Crystal & Symmetry & System & Functional & Volume [Å³ per atom] & measured \\
\hline
Nb3Co3GeSi2 & P-6 & - & AM05 & 13.4 & - \\
monoclinic Zr3HfO8 & C2/m & - & SevenNet-0 (machine-learned potential) & 11.3 & - \\
tetragonal Ta2O5 & I4/mmm & - & PBE & 18.8 & Ta2O5 (Pmmm): volume = 12.73 Å³/atom (diffraction) \\
TiMo & R-3m & - & PBEsol & 15.7 & - \\
delta-TiN & - & - & PBE & 9.6 & volume = 9.49 Å³/atom (diffraction) \\
tetragonal MoRe2O9 & I4/mmm & I4/mmm ordering, 67% unlike pairs & LDA & 13.1 & - \\
wurtzite ZnSe & - & - & PET-MAD-S 1.6+D3(BJ) (machine-learned potential) & 22.4 & volume = 22.39 Å³/atom (diffraction) \\
rhombohedral Al2Ta5C3 & R-3m & biaxially strained by -2% in the (0001) plane & MACE-MPA-0 (machine-learned potential) & 13.3 & - \\
trigonal NbSi2C3 & P3m1 & - & r²SCAN & 11.7 & - \\
Cu2In2S3Se & C2 & -1.5% biaxial strain in the (001) plane & PBE+D3 & 21.7 & - \\
monoclinic AgAsSSe & P21/m & - & PBEsol & 19.3 & - \\
cubic InNdBa2 & Fm-3m & - & MACE-MPA-0 (machine-learned potential) & 39.9 & - \\
tetragonal RhVHf2 & P4/mmm & - & MACE-MPA-0 (machine-learned potential) & 17.7 & - \\
cubic Laves phase LuAl2 & Fd-3m & - & LDA & 18.2 & - \\
Ga2Al3P5 & I-4m2 & at 3 GPa & PBE & 20.1 & - \\
monoclinic La2SrP2Cl2 & Cc & - & PBE & 27.2 & - \\
Pb2SnGeF8 & P4mm & - & r2SCAN+rVV10 & 15.0 & - \\
monoclinic Sn3GeO8 & P2 & - & PBE & 11.9 & - \\
monoclinic ZrO2 & - & - & rigid-ion Morse (force field) & 11.8 & volume = 11.72 Å³/atom (diffraction) \\
CdZnSnO4 & Pmma & -0.8% biaxial strain in the (001) plane & vdW-DF-cx & 13.1 & - \\
monoclinic Cd3Zn2Mg3Te8 & Pm & - & r²SCAN & 32.9 & - \\
monoclinic WTiNb2O8 & Cm & -1.5% [001] uniaxial strain & SevenNet-0 (machine-learned potential) & 13.9 & - \\
hexagonal CdCsBr3 & - & +1% [0001] uniaxial strain & PET-OMAD-S (machine-learned potential) & 33.9 & unstrained CdCsBr3 (P63mc): volume = 34.87 Å³/atom (293 K, diffraction) \\
rhombohedral PbSi3CGe3 & R3m & 1.5 GPa & PBE & 20.2 & - \\